In6Sb2Se3S (Amm2) by DFT-PBEsol -> cell volume per atom 25.1 Å3/atom
CoNi2Ga3 (P4/mmm), at 6 GPa by DFT-r2SCAN -> cell volume per atom 11.4 Å3/atom
InAl2P2N (Imm2) by DFT (LDA) -> cell volume per atom 17.7 Å3/atom
PbMgSnHgTe4 (P2/m) by r2SCAN+SOC -> cell volume per atom 30.5 Å3/atom
PdPbBr6 (R-3m) by DFT-r2SCAN -> cell volume per atom 35.0 Å3/atom
BaSrHgP2 (Cmc21) by DFT-PBEsol -> cell volume per atom 27.4 Å3/atom
fluorite-type PtSn2 (Fm-3m), +1.2% biaxial strain in the (110) plane by DFT-HSE06 -> cell volume per atom 22.8 Å3/atom [experiment: unstrained PtSn2 (Fm-3m): volume 22.25 Å³/atom (diffraction)]
ZrPtSn (F-43m) by DFT (LDA) -> cell volume per atom 20.7 Å3/atom
CaFe3ZnAl (P2/m) by r2SCAN+rVV10 -> cell volume per atom 16.0 Å3/atom
SrCa2Sb2 (P-3m1) by DFT-HSE06 -> cell volume per atom 36.6 Å3/atom
MgO2 (magnesium dioxide) (Pa-3), (001)-plane biaxial strain: -1.5% by optB88-vdW -> cell volume per atom 9.4 Å3/atom
α-germanium(II) telluride (R3m), (10-10)-plane biaxial strain: -2.4% by DFT-PBEsol -> cell volume per atom 25.8 Å3/atom [experiment: unstrained GeTe (Fm-3m): volume 27.27 Å³/atom (diffraction)]
La2VAsO8 (I-4m2) by PET-OMAD-S (machine-learned potential) -> cell volume per atom 15.4 Å3/atom
AgInSnTe3Se (P1) by DFT-r2SCAN -> cell volume per atom 33.6 Å3/atom
GaVO4 (C2/m) by HSE12 -> cell volume per atom 11.2 Å3/atom
BaZnCu (P-6m2) by DFT-r2SCAN -> cell volume per atom 26.4 Å3/atom